Calculations on double perovskite MgPb₂TeO₆ (Fm3̄m, No. 225) ((001)-plane biaxial strain: +0.75%) with B3LYP (remark: doubtful: the step to a band edge, which was taken from another method's bands, may not hold here) yield a theoretical band gap of 4.37 eV.
Calculations on ScInN2 (P4/mmm) (-1% uniaxial strain along [100]) with PET-MAD-S 1.6 (machine-learned potential) yield an E(ε) − E(0) of 1.297 meV per atom and a uniaxial normal stress (compression negative) of -3.493 GPa.
With DFT (PBEsol), we obtain for TlPbI₃ (Pm3̄m, No. 221) (6 GPa) a theoretical minimum direct band gap of 0.426 eV. In experiments on TlPbI3 (Cmcm) at ambient pressure, the band gap is 2.23 eV (powder, 295 K, diffuse reflectance).
With SevenNet-0 (machine-learned potential), we obtain for InGa₄N₃Sb₂ (Cm, No. 8) (remark: without LO-TO splitting) a highest-frequency Γ mode without LO–TO splitting of 393 cm⁻¹.
With r2SCAN meta-GGA, we obtain for LiMgSb (P4/nmm, No. 129) a lowest ω_opt(Γ) (< 0 if imaginary) of 75.42 cm⁻¹.
With DFT (PBE), we obtain for PbCd₃Se₂Te₂ (Pm, No. 6) (remark: doubtful) a hole effective mass (harmonic mean over directions) of 1.395 m0.
With PET-OMAD-S (machine-learned potential), we obtain for InGaN₂ (P4̄m2, No. 115) ((001)-plane biaxial strain: +1%) (remark: without LO-TO splitting) a highest-frequency Γ mode without LO–TO splitting of 598 cm⁻¹.
Calculations on Ga₄Sb₃Bi (Cm, No. 8) with PET-OMat-S (machine-learned potential) yield a V/N of 30.9 A^3/atom.